DFT results

## Ge1 Pt4 Sn3 Y4 (P-43m)
r2SCAN results
remark: doubtful: the cell and its end members may not have kept one structure
ΔH_mix relative to YPtSn (F-43m) and YPtGe (F-43m): 9.648 meV per atom

## Mn2SiGe (P21), (001) surface, 13.8 Å film
PBE results
WF: 4.25 eV

## Al1 In1 N4 Sc2 (R-3m)
PBEsol results
hole eff. mass (directional harmonic avg.): 0.633 m_0
G_H: 124.1 GPa
VRH Young's modulus: 311.7 GPa
single-crystal elastic constant C11: 408.7 GPa
single-crystal elastic constant C12: 133.5 GPa

## Ti3SnS8 (P-3m1), neutral Sn-on-S antisite (next to 3 Ti), 36-atom cell
PBE+D3(BJ) results
remark: doubtful
density of states N(E) averaged over approximately E_F ± 0.4 eV: 0.378 states/eV per atom

## Hf3TiC2N2 (P4mm), (110) surface, 4.5 Å film
r2SCAN results
surface energy σ: 1.78 J m-2

## Al2 As2 Ga1 P1 (Cm)
MACE-MPA-0+D3(BJ) (machine-learned potential) results
ΔE_f: -0.44 eV atom⁻¹

## ordered Al₀.₂₅Ga₀.₇₅As (Cm)
HSE03 results
theoretical VBM–CBM gap: 1.11 eV
lab value: Al0.25Ga0.75As (alloy, F-43m): band gap = 1.81 eV (film, 300 K, direct, reflectivity)

## Ga1 Lu1 O3 (C2/m), (001) surface, 17.9-Å-thick slab
HSE06 results
electron affinity: 4.09 eV

## Cu1 S3 Sc2 Se1 (P-6m2), antimony-on-selenium substitution, 1 of 4 replaced
LDA results
density of states N(E) averaged over approximately E_F ± 0.4 eV: 0.453 states/eV per atom
net spin magnetisation per cell: 0.000 μ_B
maximum atom-resolved spin moment: 0.000 μ_B

## HfZrS6, sheet
PBE results
remark: doubtful: it includes the strain energy of another functional's geometry
alloy formation energy referenced to the corresponding ZrS₃ and HfS₃ sheets: -0.065 meV per atom

## Nb1 O8 Sc2 Ta1 (Cm)
r2SCAN results
remark: doubtful
hole eff. mass (directional harmonic avg.): 2.274 m_0

## Mo1 S3 Se1 W1 (Cm)
r2SCAN+D3(BJ) results
average interlayer spacing: 6.268 Å

## ordered Al₀.₂₅In₁.₇₅O₃ (P1)
PBEsol results
ΔE_f: -1.80 eV atom⁻¹

## C1 N4 Zr5 (C2/m), (100) surface, 4.7-Å-thick slab
WC results
WF: 3.38 eV

## Al3 As3 Ga1 P1 (Cm), (010) surface, 10.0-Å-thick slab
WC results
theoretical VBM–CBM gap: 0.74 eV

## Be3CS (P3m1), neutral Be vacancy (6-fold site), under -1.2% of biaxial strain in the (0001) plane (on the ordered crystal's own axes), 35-atom cell, from the pure elements
SevenNet-l3i5+D3(BJ) (machine-learned potential) results
E_form: 1.13 eV

## AuCuIn (Cmcm), (001) surface, 11.3 Å film
PBE+D3(BJ) results
WF: 4.54 eV

## Ta2NbN3 (Ima2), (010) surface, 13.4 Å film
LDA results
WF: 4.77 eV

## ordered Sn₀.₅Si₀.₅O₂ (C222₁), (110) surface, 15.8-Å-thick slab
HSE06@PBE results
theoretical E_g^dir: 4.420 eV

## gallium(III) antimonide-I, (110) surface, 13.2-Å-thick slab
revPBE results
electron affinity: 3.95 eV
lab value: electron affinity = 4.06 eV (single crystal, (110) face, photoelectric threshold minus gap)

## GeSi9 (R3m), P substituting for Si (site 9 of 9), 1 in 36
LDA results
substitution energy E_sub: 0.07 eV

## CuPt-ordered Ga₀.₅Al₀.₅As
PBEsol results
cell length a: 4.022 Å
c-axis lattice parameter: 19.70 Å

## rock-salt scandium(III) nitride
vdW-DF2 results
average volume per atom: 12.1 Å³/atom
lab value: volume = 10.94 Å³/atom (diffraction)

## stishovite (silicon(IV) oxide) (P4₂/mnm), (100) surface, 10.5-Å-thick slab
LDA results
electron affinity: 4.37 eV
lab value: SiO2 (amorphous): electron affinity = 0.9 eV (298 K)